HISS+SOC predicts that Cd₄BeTe₅ [R3m] (+1% [0001] uniaxial strain) has a calculated band gap of 1.68 eV. HSE predicts that Fe2CrCSn [P4/mmm] (+3% uniaxial strain along [001], other dimensions held) (remark: doubtful) has a lowest optical phonon at the zone centre (negative if imaginary) of 109.3 cm⁻¹. PET-OMAD-S (machine-learned potential) gives silicon disulfide [Cc] (remark: without LO-TO splitting) a top optical phonon of 560 cm-1. In experiments on SiS2 (bulk chain structure of edge-sharing tetrahedra, Ibam), the highest zone-centre phonon is 630 cm⁻¹ (Raman). GGA-PBEsol gives RbIn₂TlSe₄ [P6̄m2] (under biaxial strain of +2% in the (101̄0) plane, other dimensions fixed) (remark: doubtful) a mean electronic relative permittivity of 9.250 and a long-wavelength refractive index (mean over directions) of 3.041. HSE06+D3(BJ) gives BiAsSe₃ [R3m] (under 3 GPa pressure) a calculated band gap of 0.39 eV. r²SCAN predicts that FrTl₂NbSe₄ [I4̄2m] (remark: doubtful) has a mean electron mass of 1.12 m_e. r²SCAN predicts that Nb5CN4 [P-6m2] has a volume of 11.0 Å³/atom. GGA-PBEsol predicts that Sn6S3SeTe2 [C2/m] has a volume of 26.4 Å³/atom. PET-OMAD-S (machine-learned potential) predicts that GaAl₅P₃As₃ [P3m1] has an elastic constant C44 of 31.37 GPa, a Poisson's ratio (Hill average) of 0.279, a Vickers hardness (empirical estimate) of 5.754 GPa, a longitudinal speed of sound in a polycrystal of 6.095 km/s, a transverse speed of sound in a polycrystal of 3.374 km/s and an elastic Debye temperature of 401.9 K. HSE predicts that L12 TaCo₃ [Pm3̄m] (+2.4% biaxial strain parallel to (111)) has a calculated band gap of 0.00 eV. LDA gives Cd₄SnSe₅ [I4/mmm] (ε = +2% along [110], all other strain components zero) a density of states within about 0.2 eV of the Fermi level of 0.192 states/eV per atom, an energy relative to the unstrained cell of 3.268 meV/atom and a uniaxial stress, positive in tension of 2.265 GPa. rSCAN predicts that Zr₂N₂S [I4/mmm] has a volume of 20.5 Å³/atom. Experimentally, Zr2N2S (P-3m1) has a volume of 14.43 Å³/atom (diffraction).